Simulation summary

PW91 predicts that a neutral tellurium-on-sulfur antisite defect in a sheet of Ga$_6$Te$_3$SeS$_2$ (36-atom simulation cell) (remark: doubtful) has an electron affinity of 3.90 eV. GGA-PBE gives a two-dimensional (2D) nanosheet of hafnium disulfide (HfS$_2$) an electron affinity of 5.02 eV. GGA-PBEsol predicts that the (001) face of hafnium titanate (HfTiO$_4$) (P2$_1$) (film thickness 15.2 Å) has an electron affinity of 1.69 eV. HSE predicts that the (11$\bar{2}$0) face of In$_3$P$_2$Sb (P3m1) (film thickness 4.4 Å) has an electron affinity of 3.39 eV. GGA-PBE predicts that the (0001) face of hexagonal lanthanum oxide (film thickness 6.0 Å) has an electron affinity of 1.66 eV. In experiments on La2O3 (P-3m1), the electron affinity is 1.9 eV. PBE+D3(BJ) gives a two-dimensional (2D) nanosheet of bismuth telluride (Bi$_2$Te$_3$) (R$\bar{3}$m) (2-layer slab) an electron affinity of 4.40 eV. Measurements on Bi2Te3 (R-3m) find an electron affinity of 5.2 eV. PBEsol+D3(BJ) gives the (110) face of cadmium telluride (CdTe) (film thickness 9.4 Å) an electron affinity of 3.85 eV. Measurements on CdTe (F-43m) find an electron affinity of 4.28 eV. GGA-PBE predicts that the (010) face of zirconium titanate (ZrTiO$_4$) (P2$_1$2$_1$2) (film thickness 10.3 Å) has an electron affinity of 3.80 eV.